Calculated properties

YFeO3 (C2/m); r2SCAN+U; mean atomic volume: 12.9 Å³/atom; vs observed: YFeO3 (Pnma): volume 11.19 Å³/atom (diffraction)
Ba2PtP2 (C2/m); r2SCAN+rVV10; mean atomic volume: 26.4 Å³/atom
C2H12F6N2Si (Pnnm); r2SCAN+rVV10; mean atomic volume: 8.6 Å³/atom
Cu2GaSbS4 (Pmn2_1); r2SCAN meta-GGA; mean atomic volume: 20.8 Å³/atom